Simulation summary

cubic strontium chloride, biaxially strained by +2.4% in the (111) plane
functional: PET-OMat-S+D3(BJ) (machine-learned potential)
average volume per atom: 28.7 Å3/atom
measured: unstrained SrCl2 (Fm-3m): volume 28.30 Å³/atom (diffraction)

CsLiTeCl6 (P312), at a pressure of 4 GPa
functional: DFT-r2SCAN
lattice parameter along the a axis: 6.598 Å
lattice parameter c: 6.461 Å
density ρ: 3.273 g/cm3
mean NN distance: 2.567 Å
smallest first-neighbour distance of cesium: 3.208 Å
largest Cs–ligand distance in the first coordination shell: 3.208 Å

RbIF6 (R-3)
functional: DFT-r2SCAN
average electron effective mass: 2.59 m0

ordered PbS0.6Te0.4 (C2/m)
functional: DFT-r2SCAN
calculated VBM–CBM gap: 0.82 eV

ZnSeSC2O6F6 (R3)
functional: SevenNet-0+D3(BJ) (machine-learned potential)
average volume per atom: 13.5 Å3/atom

NiAgCu2 (P2/m)
functional: BLYP
near-Fermi-level density of states (DOS, window half-width ≈ 0.2 eV): 0.568 states/eV per atom
average electron speed at the Fermi level: 4.594 10⁵ m/s

Au6InSn (Fm-3m)
functional: WC
remark: doubtful: it includes the strain energy of another functional's geometry
formation energy per atom: -0.06 eV per atom

TiTa2C2 (Immm), on the lattice of HfTa2C2
functional: DFT-PBEsol
near-Fermi-level density of states (DOS, window half-width ≈ 0.2 eV): 0.374 states/eV per atom

Nb4ZnSiC2 (P-6m2), keeping the Nb4ZnAlC2 lattice
functional: DFT-PBEsol
phonon-limited in-plane resistivity ρab at 300 K: 54.36 uOhm cm
ρc (phonon-limited, 300 K): 181.1 uOhm cm
electron-phonon mass enhancement parameter λ: 1.572
mean free path of electrons at 300 K: 2.451 nm

MgAu2SiSe4 (Pmn2_1)
functional: DFT-PBEsol
incompressibility: 34 GPa

CsAg3Se2 (P-3m1)
functional: MGGAC
hole effective mass (harmonic mean over directions): 0.631 m0

Ba2LaRuO6 (R-3), +2% strain along the [0001] axis, no transverse cell relaxation
functional: DFT-r2SCAN
remark: not the ground state; without LO-TO splitting
top zone-centre optical mode: 725 cm^-1

LaTeBr (P4/nmm)
functional: LC-ωPBE
calculated VBM–CBM gap: 5.59 eV

NaLiTe (P4/nmm)
functional: DFT-HSE06
calculated VBM–CBM gap: 3.05 eV

CsSnGaCl6 (P312)
functional: DFT-PBEsol
remark: doubtful
hole effective mass (harmonic mean over directions): 8.248 m0

CsKPdCl4 (Pmmm), biaxially strained by -3% in the (001) plane
functional: LAK
calculated VBM–CBM gap: 1.89 eV

La3N2S (P-3m1)
functional: DFT-PBEsol
calculated VBM–CBM gap: 0.00 eV

Sc2GeTe (R3m)
functional: PET-MAD-S 1.6 (machine-learned potential)
average volume per atom: 23.6 Å3/atom

ZrTi4HfN6 (P3m1)
functional: PET-OMAD-S (machine-learned potential)
lowest optical phonon frequency at Γ (imaginary shown as negative): 89.44 cm^-1

PdCu2 (P-3m1)
functional: DFT-PBEsol
formation energy per atom: -0.05 eV per atom

Fe2CoPt3 (P2/m)
functional: PET-OMat-S (machine-learned potential)
Hill-averaged shear modulus GH: 87.03 GPa
E_Hill: 225.9 GPa
VRH Poisson's ratio: 0.298
isotropic aggregate VP: 4.473 km/s
speed of sound (shear waves, polycrystal): 2.400 km/s
Debye temperature from elastic wave velocities: 332.3 K

L12 TiPt3
functional: DFT-PBEsol
remark: without LO-TO splitting
top zone-centre optical mode: 178 cm^-1

ordered Sr0.5Ca0.5AuGa (P-3m1)
functional: optPBE-vdW
formation energy per atom: -0.73 eV per atom

Zr2PtAl3 (P3m1), keeping the Ti2PtAl3 lattice
functional: DFT-r2SCAN
mean NN distance: 2.666 Å
avg. NN distance at the Zr site (12 neighbors): 2.960 Å

ordered Cd0.5Zn0.5S0.625Se0.375 (P3m1)
functional: DFT-r2SCAN
lowest optical phonon frequency at Γ (imaginary shown as negative): 19.79 cm^-1
average lattice thermal conductivity at 300 K: 3.745 W/m·K
lattice contribution to the thermal conductivity normal to the c axis at 300 K: 4.143 W/m·K
average lattice thermal conductivity of the isotopically pure crystal at 300 K: 3.838 W/m·K

ordered SrSe0.5Te0.5 (R-3m)
functional: DFT-PBEsol
average volume per atom: 32.9 Å3/atom

Ni2CuAl (Pmmm)
functional: DFT (LDA)
near-Fermi-level density of states (DOS, window half-width ≈ 0.2 eV): 0.329 states/eV per atom
average electron speed at the Fermi level: 5.672 10⁵ m/s

Mg2Pd2Al (Immm), ε_[001] = +1.5%, uniaxial
functional: HSEsol
calculated VBM–CBM gap: 0.00 eV

Hg2GeTe4 (I-4), strained +3.38% in shear between [001] and [100]
functional: DFT-HSE06
lowest optical phonon frequency at Γ (imaginary shown as negative): 34.67 cm^-1

yttrium fluoroselenide (P6_3mc)
functional: SCAN
average volume per atom: 20.8 Å3/atom
measured: YSeF (Pnma): volume 21.28 Å³/atom (diffraction)

Sc3Ni2Zn (P4/mmm), biaxially strained by +2.4% in the (100) plane
functional: BLYP
average volume per atom: 17.5 Å3/atom

NbRu2Al (Fm-3m), -0.8% uniaxial strain along [001]
functional: DFT-HSE06
remark: doubtful
calculated direct gap Eg,dir: 0.517 eV